First-principles data

At the r2SCAN meta-GGA level, rock-salt CaO (Fm-3m) (on the r2SCAN+rVV10 structure) shows an electronic permittivity of 3.53. As measured, CaO (Fm-3m) has an electronic permittivity of 3.3 (rock-salt).

According to B3LYP, delafossite CuInO2 (R-3m) has a calculated band gap of 1.96 eV.

At the r2SCAN0 level, B32 LiIn shows an isotropic shear modulus of 32.9 GPa, an isotropic Young's modulus of 79.4 GPa, an isotropic Poisson's ratio of 0.205, an elastic constant C11 of 65.3 GPa, an elastic constant C12 of 34.7 GPa and an elastic constant C13 of 34.7 GPa. When it is measured, the C11 is 55.89 GPa (single crystal, 293 K, ultrasonic) and the C12 is 41.69 GPa (single crystal, 293 K, ultrasonic).

According to r2SCAN+D3, gadolinium orthoaluminate perovskite has a lattice constant a of 5.283 Å, a lattice constant b of 7.419 Å and a lattice constant c of 5.233 Å. Measurements on GdAlO3 (Pnma) find a = 5.305, b = 7.449, c = 5.254 Å (295 K, diffraction, on the paper's own axes).

At the DFT (PBEsol) level, MAX-phase V₂GeC shows a formation energy of -0.58 eV/atom.

At the LC-ωPBE level, rutile titanium(IV) oxide (P4₂/mnm) (geometry: r2SCAN) shows a calculated band gap of 8.79 eV. As measured, TiO2 (P42/mnm) has a band gap of 3.02 eV (rutile, direct).

According to DFT (PBE), palladium(II) iodate (Pbca) has a formation energy of -0.25 eV/atom.

At the r2SCAN+D3 level, chalcopyrite copper indium disulfide shows a lattice constant a of 5.491 Å and a lattice constant c of 11.078 Å. In experiments on CuInS2 (I-42d), a = 5.528, c = 11.08 Å (chalcopyrite, 298 K).